GaBPAs [R3m] by PET-OMAD-S (machine-learned potential) -> average volume per atom 16.6 Å^3/atom
Ca2PtSn [Cmc21, orthorhombic] by PBEsol -> average volume per atom 24.4 Å^3/atom
MoInO2 [R-3m, rhombohedral] by PET-MAD-S 1.6 (machine-learned potential) -> average volume per atom 13.0 Å^3/atom
GaAl4PAs4 [R3m, rhombohedral] by GFN1-xTB (tight binding) -> average volume per atom 22.0 Å^3/atom
TaZnAl2 [P4/mmm, tetragonal] by HSE12s -> average volume per atom 15.4 Å^3/atom
W, under uniaxial strain of -0.75% in the [111] direction by PBEsol -> average volume per atom 15.6 Å^3/atom [experimental value: unstrained W (Im-3m): volume = 15.85 Å³/atom (diffraction)]
CuInTe2 [Pmn21], -1.5% biaxial strain in the (001) plane by HSE06 -> average volume per atom 30.3 Å^3/atom [experimental value: unstrained CuInTe2 (I-42d): volume = 29.33 Å³/atom (diffraction)]
K2Na2CuPdS4 [Cm] by PBEsol -> average volume per atom 21.7 Å^3/atom
HfScIr2 [P42/mmc, tetragonal], under uniaxial strain of +2.4% in the [100] direction by PBEsol -> average volume per atom 16.7 Å^3/atom
CsKGe2As2 [P3m1] by LDA -> average volume per atom 27.3 Å^3/atom
Ga2BPAs2 [Imm2, orthorhombic], biaxial ε_∥ = +3%, (001) plane by r²SCAN+D3(BJ) -> average volume per atom 19.1 Å^3/atom
PbZrO3 [R-3], +1% uniaxial strain along [0001] by PBEsol (remark: doubtful: it relaxed to a cell whose proportions differ from the given one's by over 8%) -> average volume per atom 16.2 Å^3/atom [experimental value: unstrained PbZrO3 (Pbam): volume = 14.25 Å³/atom (300 K, diffraction)]
Li2CdSTe [P3m1], +3% biaxial strain in the (0001) plane by PBEsol -> average volume per atom 22.5 Å^3/atom
Cd3PbSe2Te2 [Fmm2, orthorhombic] by PBEsol -> average volume per atom 33.2 Å^3/atom
KGeBi [P63mc, hexagonal] by r2SCAN -> average volume per atom 34.2 Å^3/atom
Y3In4Al2 [C2/m, monoclinic] by HISS -> average volume per atom 23.5 Å^3/atom